MoReSe4 [Cm] was studied in GGA-PBE, where its mean density of states in a window of roughly ±0.2 eV centred on EF equals 0.410 states/eV per atom.
Within LDA, Al4C2Ge [R3m, No. 160] (at 8 GPa) is found to have a mean density of states in a window of roughly ±0.2 eV centred on EF of 0.256 states/eV per atom.
Within AM05, LaLi2In [Fm-3m, No. 225] (at 1 GPa) is found to have a mean density of states in a window of roughly ±0.2 eV centred on EF of 0.271 states/eV per atom and a Fermi velocity averaged over the Fermi surface of 3.713 10⁵ m/s.
Hg2Sn2S3Te [Pmmm, No. 47] was studied in PW91, where its mean density of states in a window of roughly ±0.2 eV centred on EF equals 0.308 states/eV per atom.
Within GGA-PBE, simple cubic Bi is found to have a mean density of states in a window of roughly ±0.2 eV centred on EF of 0.566 states/eV per atom and a Fermi velocity averaged over the Fermi surface of 16.36 10⁵ m/s.
Pt [Fm-3m] was studied in WC, where its mean density of states in a window of roughly ±0.2 eV centred on EF equals 1.864 states/eV per atom and its Fermi velocity averaged over the Fermi surface equals 4.157 10⁵ m/s.
Cu2Zn3O5 [R3m, No. 160] was studied in GGA-PBEsol, where its mean density of states in a window of roughly ±0.2 eV centred on EF equals 0.542 states/eV per atom.
PtNiSi2 [Pmn21] (-0.5% uniaxial strain along [010]) was studied in AM05, where its mean density of states in a window of roughly ±0.2 eV centred on EF equals 0.265 states/eV per atom.
Within GGA-PBEsol, NbWMo [P3m1, No. 156] (biaxial ε∥ = -2%, (0001) plane) (remark: doubtful: the average over energy may be far from the value at the Fermi level itself, and can even change the other way) is found to have a mean density of states in a window of roughly ±0.2 eV centred on EF of 0.487 states/eV per atom.
Within LDA, HfTiN [Cmmm, No. 65] is found to have a mean density of states in a window of roughly ±0.2 eV centred on EF of 0.471 states/eV per atom.
Within AM05, TiWVN3 [Imm2, No. 44] is found to have a mean density of states in a window of roughly ±0.2 eV centred on EF of 0.604 states/eV per atom.
Within GGA-PBEsol, NbWGe2Si2 [Cm, No. 8] (biaxial ε∥ = -2%, (001) plane) is found to have a mean density of states in a window of roughly ±0.2 eV centred on EF of 0.281 states/eV per atom, a strain energy per atom of 15.35 meV atom⁻¹ and an avg. in-plane stress (+ = tension) of -8.452 GPa.
In2PBi [R3m, No. 160] was studied in GGA-PBE, where its mean density of states in a window of roughly ±0.2 eV centred on EF equals 0.176 states/eV per atom and its Fermi velocity averaged over the Fermi surface equals 3.568 10⁵ m/s.
Within LDA, TaMo3 [Cmmm, No. 65] is found to have a mean density of states in a window of roughly ±0.2 eV centred on EF of 0.471 states/eV per atom and a Fermi velocity averaged over the Fermi surface of 7.226 10⁵ m/s.
Ba2ScSbS6 [Fm-3m, No. 225] was studied in LDA, where its mean density of states in a window of roughly ±0.2 eV centred on EF equals 0.259 states/eV per atom.
Within LDA, MnFe [Pm-3m, No. 221] (+3% axial strain in the [111] direction) is found to have a mean density of states in a window of roughly ±0.2 eV centred on EF of 1.212 states/eV per atom, a Fermi velocity averaged over the Fermi surface of 2.934 10⁵ m/s, a spin polarization around the Fermi energy of 50.72 % and a largest atomic spin magnetic moment of 1.643 Bohr magnetons.
Within GGA-PBEsol, AuCu3-type LaBi3 is found to have a mean density of states in a window of roughly ±0.2 eV centred on EF of 0.562 states/eV per atom.
Cu2InAl3 [Fmm2, No. 42] (shear strain of +2.25% between the [001] and [010] directions) was studied in AM05, where its mean density of states in a window of roughly ±0.2 eV centred on EF equals 0.338 states/eV per atom, its strain energy per atom equals 1.109 meV atom⁻¹ and its stress in shear equals 1.033 GPa.
Fe2AlB2 MAB phase was studied in r2SCAN+rVV10, where its mean density of states in a window of roughly ±0.2 eV centred on EF equals 0.174 states/eV per atom, its spin polarization around the Fermi energy equals 37.35 % and its largest atomic spin magnetic moment equals 1.570 Bohr magnetons. In the lab, it shows an ordered moment of 1.4 μB (orthorhombic AlFe2B2 type, for Fe, neutron powder diffraction).
Within GGA-PBE, In3Bi [Fm-3m, No. 225] (same cell size and shape as Li3Bi) (remark: doubtful) is found to have a mean density of states in a window of roughly ±0.2 eV centred on EF of 0.513 states/eV per atom and a Fermi velocity averaged over the Fermi surface of 11.06 10⁵ m/s.
Within GGA-PBE, FePtPd2 [Fm-3m] (at 2 GPa) is found to have a mean density of states in a window of roughly ±0.2 eV centred on EF of 0.758 states/eV per atom, a Fermi velocity averaged over the Fermi surface of 3.057 10⁵ m/s, a spin polarization around the Fermi energy of -25.02 % and a largest atomic spin magnetic moment of 3.345 Bohr magnetons.
Within LDA, MoAl [Cmmm, No. 65] (+1.5% axial strain in the [100] direction) is found to have a mean density of states in a window of roughly ±0.2 eV centred on EF of 0.607 states/eV per atom.
Within revTPSS, Pd3Fe [R-3m, No. 166] is found to have a mean density of states in a window of roughly ±0.2 eV centred on EF of 0.896 states/eV per atom, a Fermi velocity averaged over the Fermi surface of 3.876 10⁵ m/s, a spin polarization around the Fermi energy of -33.90 % and a largest atomic spin magnetic moment of 3.038 Bohr magnetons. Experiment gives Pd3Fe (ordered, Pm-3m) an ordered moment of 3.1 μB (for Fe).
Within GGA-PBE, K2AuF4 [C2/m] is found to have a mean density of states in a window of roughly ±0.2 eV centred on EF of 0.498 states/eV per atom.
ScTe [Fm-3m] (on the lattice of ScSe) was studied in LDA+SOC, where its mean density of states in a window of roughly ±0.2 eV centred on EF equals 0.503 states/eV per atom and its Fermi velocity averaged over the Fermi surface equals 7.356 10⁵ m/s.
NiCoSi4 [R-3m] (on the lattice of RuCoSi4) was studied in GGA-PBE, where its mean density of states in a window of roughly ±0.2 eV centred on EF equals 0.247 states/eV per atom.
Within WC, PtCoB2 [Pmn21, No. 31] is found to have a mean density of states in a window of roughly ±0.2 eV centred on EF of 0.406 states/eV per atom.
Nb3Ge [Pm-3n] (on the lattice of V3Ge) was studied in rev-vdW-DF2, where its mean density of states in a window of roughly ±0.2 eV centred on EF equals 1.018 states/eV per atom.
Within r²SCAN, δ-TiH2 [Fm-3m] (at 4.5 GPa) is found to have a mean density of states in a window of roughly ±0.2 eV centred on EF of 0.542 states/eV per atom, a Fermi velocity averaged over the Fermi surface of 2.002 10⁵ m/s, a ħω_p (directional average) of 2.984 eV and an orientation-averaged ρλ product of 10.83 10⁻¹⁶ Ω m².
Within LDA (VWN), TiNiSi2 [P4/mmm, No. 123] (biaxial ε∥ = +2%, (001) plane) is found to have a mean density of states in a window of roughly ±0.2 eV centred on EF of 0.455 states/eV per atom and a Fermi velocity averaged over the Fermi surface of 4.370 10⁵ m/s.
RuNi [R-3m] was studied in GGA-PBE, where its mean density of states in a window of roughly ±0.2 eV centred on EF equals 1.317 states/eV per atom and its Fermi velocity averaged over the Fermi surface equals 3.645 10⁵ m/s.
Within optB88-vdW, Ga2Se2Te [R3m, No. 160] (same cell size and shape as Sb2Se2Te) (remark: doubtful) is found to have a mean density of states in a window of roughly ±0.2 eV centred on EF of 0.464 states/eV per atom.